Task: estimate the r²SCAN+rVV10 result for TlSbSiSe4 [P21/m].
Answer: volume 27.7 A^3/atom

Q: What does DFT (r2SCAN) give for orthorhombic B4 Ba1 O7 [Pmn2_1]?
A: The volume is 8.9 A^3/atom.

Task: estimate the DFT (r2SCAN) result for tetragonal Ag4 Al3 Ca2 Mg1 [P-4m2].
Answer: volume 21.4 A^3/atom

Task: estimate the DFT (r2SCAN) result for hexagonal Eu1 Pd2 Pt3 [P6/mmm].
Answer: volume 18.3 A^3/atom

Q: What does DFT (r2SCAN) give for monoclinic Ca1 F2 Na2 O7 Si2 Zr1 [P2_1/c]?
A: The volume is 12.8 A^3/atom.
In the lab, it shows a volume of 12.78 Å³/atom (diffraction).

Q: What does DFT (r2SCAN) give for orthorhombic Cu1 Ti1 Zn6 [Amm2]?
A: The volume is 14.1 A^3/atom.

Q: What does DFT (r2SCAN) give for monoclinic Al1 Y1 Zn1 [C2/m]?
A: The volume is 20.4 A^3/atom.

Q: What does r²SCAN+rVV10 give for monoclinic K3 Pu2 Se6 Zr1 [C2/m]?
A: The volume is 28.5 A^3/atom.